When Nb3Ti2N5 (space group C2/m) (+2% uniaxial strain along [100]) is calculated with GGA-PBEsol, the electronic density of states near the Fermi level (within about 0.2 eV) is 0.422 states/eV per atom, the total energy per atom referenced to zero strain is 3.686 meV per atom and the uniaxial tensile stress (negative in compression) is 6.151 GPa.
We ran TPSS on CuAuTe (space group Cmcm) and found that its electronic density of states near the Fermi level (within about 0.2 eV) is 0.211 states/eV per atom.
We ran GGA-PBE on PbHg4SiP4 (space group Amm2) (remark: doubtful: the cell's symmetry or starting geometry may have kept it from a lower structure) and found that its electronic density of states near the Fermi level (within about 0.2 eV) is 0.299 states/eV per atom.
We ran r²SCAN on Ti4TeS3 (space group P-6m2) (+4.5% shear strain between [1-100] and [11-20]) and found that its electronic density of states near the Fermi level (within about 0.2 eV) is 0.598 states/eV per atom, its total energy per atom referenced to zero strain is 6.069 meV per atom and its shear stress τ is 2.671 GPa.
We ran revPBE on vacancy-ordered double perovskite WRb2Cl6 (space group Fm-3m) (-1% biaxial strain in the (111) plane) and found that its electronic density of states near the Fermi level (within about 0.2 eV) is 1.436 states/eV per atom.
We ran r2SCAN+rVV10 on VGeSi (space group F222) and found that its electronic density of states near the Fermi level (within about 0.2 eV) is 0.516 states/eV per atom.
When AuCu3-type Sn3Y is calculated with GGA-PBE, the electronic density of states near the Fermi level (within about 0.2 eV) is 0.564 states/eV per atom, the Hill shear modulus is 16.19 GPa, the VRH Young's modulus is 44.37 GPa, the c11 is 67.41 GPa, the c12 is 51.94 GPa and the c44 is 26.41 GPa.
We ran PBEsol+D3(BJ) on InAg (space group P4/mmm) (+3% biaxial strain in the (110) plane) and found that its electronic density of states near the Fermi level (within about 0.2 eV) is 0.348 states/eV per atom and its avg. Fermi velocity vF is 11.92 10⁵ m/s.
We ran LDA on NiZrHf2Si4 (space group Pm) (+2% uniaxial strain along [010]) and found that its electronic density of states near the Fermi level (within about 0.2 eV) is 0.497 states/eV per atom.
When Ni3PdCo2Fe2 (space group Pmm2) is calculated with GGA-PBEsol, the electronic density of states near the Fermi level (within about 0.2 eV) is 0.754 states/eV per atom, the spin polarization near the Fermi level is -57.27 % and the maximum local spin moment is 2.911 Bohr magnetons.
We ran GGA-PBEsol on Bi2Sn2Au (space group C222) and found that its electronic density of states near the Fermi level (within about 0.2 eV) is 0.509 states/eV per atom.
When face-centered cubic Co (+1% biaxial strain in the (110) plane) is calculated with GGA-PBE, the electronic density of states near the Fermi level (within about 0.2 eV) is 1.209 states/eV per atom, the avg. Fermi velocity vF is 3.638 10⁵ m/s, the spin polarization near the Fermi level is -74.46 %, the maximum local spin moment is 1.652 Bohr magnetons, the total energy per atom referenced to zero strain is 2.819 meV per atom and the average in-plane stress (tensile positive) is 4.117 GPa. When Co (cubic close-packed (fcc), nanocrystalline, Fm-3m) is measured, the ordered moment is 1.8 μB (film, 21.6 nm, for Co, 300 K, SQUID magnetometry).
We ran GGA-PBEsol on InCd3 (space group Pm-3m) and found that its electronic density of states near the Fermi level (within about 0.2 eV) is 0.333 states/eV per atom and its avg. Fermi velocity vF is 14.70 10⁵ m/s.
We ran LAK on Sr2TiNbO6 (space group P4/mmm) (+1.5% biaxial strain in the (001) plane) and found that its electronic density of states near the Fermi level (within about 0.2 eV) is 0.212 states/eV per atom.
When RuMgP2 (space group R3m) is calculated with GGA-PBE, the electronic density of states near the Fermi level (within about 0.2 eV) is 0.822 states/eV per atom and the avg. Fermi velocity vF is 3.496 10⁵ m/s.
When ZrAl3-type Pd3Tl (space group I4/mmm) (+1% biaxial strain in the (110) plane) is calculated with GGA-PBEsol (remark: doubtful), the electronic density of states near the Fermi level (within about 0.2 eV) is 0.369 states/eV per atom.
We ran GGA-PBEsol on Al2CuAg (space group P-6m2) and found that its electronic density of states near the Fermi level (within about 0.2 eV) is 0.253 states/eV per atom.
We ran r²SCAN on Nb2Ru2ZrN5 (space group Imm2) and found that its electronic density of states near the Fermi level (within about 0.2 eV) is 0.467 states/eV per atom.
We ran GGA-PBEsol on PtCoBaAs2 (space group I-4m2) (remark: not the ground state) and found that its electronic density of states near the Fermi level (within about 0.2 eV) is 0.709 states/eV per atom, its spin polarization near the Fermi level is 8.19 % and its maximum local spin moment is 0.969 Bohr magnetons.
We ran revPBE on TiZrSi2 (space group Pmn21) (-4.5% biaxial strain in the (001) plane, other dimensions held) and found that its electronic density of states near the Fermi level (within about 0.2 eV) is 0.305 states/eV per atom.
When Sn2InAgLi4 (space group R-3m) (-1.5% uniaxial strain along [11-20]) is calculated with LDA, the electronic density of states near the Fermi level (within about 0.2 eV) is 0.327 states/eV per atom.
We ran GGA-PBE on rock-salt CdO and found that its electronic density of states near the Fermi level (within about 0.2 eV) is 0.045 states/eV per atom, its Hill shear modulus is 44.98 GPa, its VRH Young's modulus is 120.7 GPa, its c11 is 183.9 GPa, its c12 is 98.25 GPa and its c44 is 46.49 GPa.
We ran GGA-PBE on Ni2AuPtSi2 (space group P3m1) and found that its electronic density of states near the Fermi level (within about 0.2 eV) is 0.361 states/eV per atom.
When a 2D sheet of VMoS4 is calculated with r²SCAN, the electronic density of states near the Fermi level (within about 0.2 eV) is 0.476 states/eV per atom.
We ran vdW-DF-C09 on CuCo (space group Pm-3m) and found that its electronic density of states near the Fermi level (within about 0.2 eV) is 0.829 states/eV per atom, its avg. Fermi velocity vF is 3.210 10⁵ m/s, its spin polarization near the Fermi level is -73.06 % and its maximum local spin moment is 1.350 Bohr magnetons.
We ran GGA-PBE on Ni2GdGe2 (space group I4/mmm) and found that its electronic density of states near the Fermi level (within about 0.2 eV) is 0.743 states/eV per atom, its spin polarization near the Fermi level is -15.92 % and its maximum local spin moment is 6.988 Bohr magnetons.
When RuPbO3 (space group Pm-3m) (on the lattice of BaRuO3) is calculated with GGA-PBE, the electronic density of states near the Fermi level (within about 0.2 eV) is 0.498 states/eV per atom, the spin polarization near the Fermi level is -10.99 % and the maximum local spin moment is 1.185 Bohr magnetons.
We ran GGA-PBEsol on YCd3 (space group Fm-3m) and found that its electronic density of states near the Fermi level (within about 0.2 eV) is 0.325 states/eV per atom, its avg. Fermi velocity vF is 8.181 10⁵ m/s, its Hill shear modulus is 26.66 GPa, its VRH Young's modulus is 70.87 GPa, its c11 is 87.42 GPa and its c12 is 59.94 GPa.
When FeB-type TiSi (+2.25% biaxial strain in the (001) plane) is calculated with optB88-vdW, the electronic density of states near the Fermi level (within about 0.2 eV) is 0.327 states/eV per atom.
We ran GGA-PBEsol on WHfN2 (space group P-6m2) (+1.5% uniaxial strain along [1-100]) and found that its electronic density of states near the Fermi level (within about 0.2 eV) is 0.341 states/eV per atom, its total energy per atom referenced to zero strain is 1.662 meV per atom and its uniaxial tensile stress (negative in compression) is 3.816 GPa.
When MnCoP (space group P-62m) is calculated with GGA-PBEsol, the electronic density of states near the Fermi level (within about 0.2 eV) is 0.599 states/eV per atom, the spin polarization near the Fermi level is -20.87 % and the maximum local spin moment is 2.608 Bohr magnetons.
We ran GGA-PBE on delta-WN (space group P-6m2) (+3.6% uniaxial strain along [1-100]) and found that its electronic density of states near the Fermi level (within about 0.2 eV) is 0.539 states/eV per atom, its avg. Fermi velocity vF is 6.676 10⁵ m/s and its uniaxial tensile stress (negative in compression) is 16.80 GPa.